{"compound": "Mn₃Sb₄", "space_group": "C2/m, #12", "method": "DFT (PBE)", "volume [Å3/atom]": 21.5}
{"compound": "InIrF₆", "space_group": "Fm-3m, #225", "method": "r2SCAN meta-GGA", "density ρ [g/cm^3]": 5.21, "ΔE vs. competing phases [meV/atom]": 92, "atomisation energy per atom [eV atom⁻¹]": 3.93}
{"compound": "lanthanum tantalate", "space_group": "I4₁/amd, #141", "method": "r2SCAN meta-GGA", "magnetization M [Bohr magnetons per atom]": 0.00}
{"compound": "YB₃C", "space_group": "Cmmm, #65", "method": "r2SCAN meta-GGA", "E_form [eV atom⁻¹]": -0.37}
{"compound": "Mg₂MnN₂", "space_group": "I4/mmm, #139", "method": "r²SCAN+rVV10", "E_form [eV atom⁻¹]": -0.64}
{"compound": "MnB₂O₄", "space_group": "I-4, #82", "system": "kelvin: 600", "method": "PBEsol+DMFT on the frontier bands at 600 K, paramagnetic", "band gap in the paramagnetic state (frontier-band DMFT) [eV]": 6.5, "persistent local magnetic moment along one axis in the paramagnetic state (frontier-band DMFT) [μB]": 5, "z component of the instantaneous local moment in frontier-band DMFT [μB]": 5}
{"compound": "orthorhombic perovskite SRO", "observed": "ordered moment = 1.4 μB (perovskite, for Ru, neutron diffraction), saturation magnetisation = 0.201 T (orthorhombic perovskite, low-temperature value)", "method": "r2SCAN meta-GGA", "largest atom-resolved magnetic moment [μB]": 1.13, "saturation magnetisation μ_0M_s [T]": 0.38, "abs(P(E_F)) [%]": 100, "ferromagnetic stabilization energy relative to the lowest competing magnetic order [meV per magnetic atom]": 35}
{"compound": "Lu4Sc2Ru2Al", "space_group": "Immm", "method": "r2SCAN meta-GGA", "calculated E_gap [eV]": 0.00}
{"compound": "K₂LiLuP₂", "space_group": "Ibam, #72", "method": "r²SCANh", "magnetization M [Bohr magnetons per atom]": 0.00}
{"compound": "zirconium monohydride", "space_group": "Pm-3, #200", "system": "spin-paired calculation", "observed": "ZrH (P42/mmc): volume = 13.01 Å³/atom (diffraction)", "method": "r2SCAN meta-GGA", "volume [Å3/atom]": 12.5}
{"compound": "ZrFeRh2", "space_group": "Fm-3m", "method": "r2SCAN meta-GGA", "largest atom-resolved magnetic moment [μB]": 3.41, "saturation magnetisation μ_0M_s [T]": 0.76, "abs(P(E_F)) [%]": 65, "ferromagnetic stabilization energy relative to the lowest competing magnetic order [meV per magnetic atom]": 18}
{"compound": "tin(IV) bromide", "space_group": "P2₁/c, #14", "observed": "density = 3.7 g/cm³ (298 K), cohesive energy = 2.28 eV per atom (heats of formation)", "method": "r²SCAN+rVV10", "density ρ [g/cm^3]": 4.11, "ΔE vs. competing phases [meV/atom]": -157, "atomisation energy per atom [eV atom⁻¹]": 2.62}
{"compound": "Ba3AsAt3", "space_group": "I4132", "method": "r2SCAN meta-GGA", "E_form [eV atom⁻¹]": -1.73}
{"compound": "α-lithium iodate", "observed": "band gap = 4.0 eV (room-temperature experimental gap)", "method": "HSE06 hybrid DFT", "calculated E_gap [eV]": 5.25}
{"compound": "CoGeO₃(OH)", "space_group": "P2₁, #4", "system": "spin-paired calculation", "method": "r2SCAN meta-GGA", "calculated E_gap [eV]": 1.58}
{"compound": "ordered AuI₀.₅Br₀.₅", "space_group": "Cmme, #67", "method": "DD-r²SCANH with spin-orbit coupling", "calculated E_gap [eV]": 2.41}